Computed values

Q: What does DFT (r2SCAN) give for ZrCo2B2 [No. 139]?
A: The magnetic moment is 0.00 μ_B/atom.

Q: What does DFT (r2SCAN) give for Nb3Si2 [P4/mbm]?
A: The atomic volume is 15.9 Å³ per atom.

Task: estimate the DFT (r2SCAN) result for a (10-10) slab of Pd2CuGa6 [No. 164].
Answer: E_surf 1.05 J m⁻²

When MgF2 (P42/mnm) is measured, the band gap is 12.0 eV.
Task: estimate the hybrid DFT (HSE06) result for rutile MgF2 [No. 136].
Answer: theoretical smallest direct band-gap energy Eg,dir 9.54 eV

Task: estimate the r2SCAN+U result for Li6Mn2O7 [P-1].
Answer: G-modulus 81 GPa and tensile modulus 195 GPa

Task: estimate the an estimate of Ce³⁺'s light (PBEsol ΔSCF and a learned potential's force constants) result for Ba2SiS4 [No. 11].
Answer: estimated Ce³⁺ Stokes shift 0.29 eV and est. emission FWHM per band (Ce³⁺ doublet, 300 K) 210 meV

Q: What does DFT (r2SCAN) give for a (0001) slab of HfNi6Si4 [No. 166]?
A: The E_surf is 1.98 J m⁻².

Q: What does evGW0 from r2SCAN give for Ag2HgSnTe2S2 [C2]?
A: The minimum direct band gap (evGW0) is 0.57 eV.

Q: What does r2SCAN+U give for YBiFe6(BO3)8 [P2]?
A: The heat of formation is -2.33 eV per atom.

Q: What does DFT (r2SCAN) give for a (11-3) slab of ZrNi3Si2 [No. 12]?
A: The r2SCAN-calculated energy of nondissociative adsorption of H2O is -1.08 eV.

Task: estimate the DFT (r2SCAN) result for Sc35CuSb18P18 [No. 156].
Answer: magnetic moment 0.00 μ_B/atom

Q: What does RPA, on RPBE's structures give for a (0001) slab of MoRu7 [No. 187]?
A: The CO adsorption energy E_ads calculated within the random-phase approximation (RPA) is -1.62 eV.